With DFT-PBEsol, we obtain for the (11-20) surface of HfNiSi4 (space group R-3m) (5.5 Å film) a vacuum work function of 4.57 eV.

When TiN (Fm-3m) is measured, the work function is 4.7 eV. Calculations on the (001) face of rock-salt titanium(III) nitride (film thickness 4.2 Å) with DFT-PBEsol yield a vacuum work function of 2.69 eV.

With DFT (LDA), we obtain for a nanosheet of lanthanum tritelluride (LaTe3) a vacuum work function of 5.64 eV.

With DFT-r2SCAN, we obtain for a sheet of MoReS4 (space group C2/m) (1 layer) a vacuum work function of 4.62 eV.

With vdW-DF, we obtain for a thin (110)-oriented layer of nickel monoaluminide (NiAl) (with a thickness of about 8 Å) a vacuum work function of 4.52 eV.

With DFT-PBE, we obtain for the (11-20) face of Hf3Zr (space group #187) (film thickness 6.4 Å) a vacuum work function of 3.17 eV.

Calculations on the (110) face of full-Heusler Co2MnGa (film thickness 8.0 Å) with DFT-PBEsol yield a vacuum work function of 4.79 eV.

When Sb (rhombohedral, R-3m) is measured, the work function is 4.6 eV. Calculations on the (11-20) face of gray antimony (Sb) (film thickness 4.4 Å) with DFT-PBE (remark: doubtful: the k-mesh, or the interpolation on it, may be too coarse) yield a vacuum work function of 4.34 eV.

Experimentally, PtSi (Pnma) has a work function of 5.4 eV (300 K). Calculations on the (001) surface of orthorhombic PtSi (space group Pnma) (5.9 Å film) with PW91 yield a vacuum work function of 4.74 eV.

Calculations on the (001) surface of Hf2TiC3 (space group I4/mmm) (13.5 Å film) with DFT-r2SCAN (remark: doubtful) yield a vacuum work function of 4.03 eV.

Calculations on a thin (110)-oriented layer of AuInSn2 (~7 Å thick, indexed on the ordered crystal's axes, outermost In replaced by Pd) with WC yield a vacuum work function of 4.29 eV.

As measured, the (111) surface of Pd (Fm-3m) has a work function of 5.67 eV ((111) face, from a review of measurements). Calculations on the (111) surface of Pd (space group Fm-3m) (6.7 Å film) with DFT-r2SCAN yield a vacuum work function of 5.20 eV.

Measurements on the (001) surface of Mo (Im-3m) find a work function of 4.5 eV (single crystal, (001) face, thermionic emission). With DFT-PBE, we obtain for the (001) face of body-centered cubic molybdenum (film thickness 6.3 Å) a vacuum work function of 3.82 eV.

Experimentally, HfC (Fm-3m) has a work function of 3.3 eV (approximate value). Calculations on the (001) face of B1 hafnium(IV) carbide (film thickness 9.2 Å) with DFT-PBEsol yield a vacuum work function of 4.07 eV.

Experimentally, C (graphene, P63/mmc) has a work function of 4.5 eV (monolayer, UPS). Calculations on a nanosheet of carbon (C) (space group #69) (3 layers thick) with DFT (LDA) yield a vacuum work function of 4.51 eV.

With DFT-PBEsol, we obtain for the (100) face of Si3C2Ge (space group #119) (film thickness 9.8 Å) a vacuum work function of 4.54 eV.

Calculations on a nanosheet of ZrSnS4 (space group #10) (2 layers thick) with DFT (LDA) (remark: doubtful) yield a vacuum work function of 6.65 eV.

Calculations on the (10-10) surface of NiCoS2 (space group P-3m1) (11.6 Å film) with DFT (LDA) yield a vacuum work function of 5.57 eV.

With PBEsol+D3, we obtain for a sheet of CuSbPCl (space group P3m1) (4 layers) (remark: doubtful) a vacuum work function of 6.31 eV.

Calculations on the (100) face of ruthenium diboride (RuB2) (space group #59) (film thickness 5.7 Å) with r²SCAN+rVV10 yield a vacuum work function of 5.12 eV.

With DFT-PBEsol, we obtain for the (110) face of CsCl-type MnRh (film thickness 16.9 Å) a vacuum work function of 4.62 eV.

With DFT-PBE, we obtain for the (11-20) face of RuIr (space group #187) (film thickness 5.5 Å) a vacuum work function of 4.73 eV.

Calculations on the (100) surface of In4GaAs2Bi3 (space group I-4m2) (9.2 Å film) with DFT (LDA) yield a vacuum work function of 4.34 eV.

Calculations on a sheet of TiPtS3Te with DFT-PBEsol (remark: doubtful) yield a vacuum work function of 4.44 eV.

With DFT-r2SCAN, we obtain for the (11-20) face of TaAl (space group #166) (film thickness 8.8 Å) a vacuum work function of 3.78 eV.

Calculations on the (110) surface of Nb2VCN2 (space group I4/mmm) (6.5 Å film) with DFT-PBEsol yield a vacuum work function of 3.38 eV.

Calculations on the (001) face of LaNiBN (space group #129) (film thickness 14.9 Å) with DFT-PBEsol yield a vacuum work function of 2.23 eV.

With DFT-r2SCAN, we obtain for a nanosheet of NdLaTe6 a vacuum work function of 5.25 eV.

With rev-vdW-DF2, we obtain for a sheet of O1-CoO2 (space group P-3m1) (3 layers) a vacuum work function of 7.93 eV.

With DFT-PBEsol, we obtain for the (110) face of ScCoSn (space group #69) (film thickness 9.1 Å) a vacuum work function of 3.56 eV.

With DFT (LDA), we obtain for the (001) face of Pb3SSe2 (space group #71) (film thickness 6.4 Å) a vacuum work function of 4.72 eV.

With DFT-PBE, we obtain for the (110) face of TiCu2Al (space group #99) (film thickness 8.3 Å) a vacuum work function of 4.27 eV.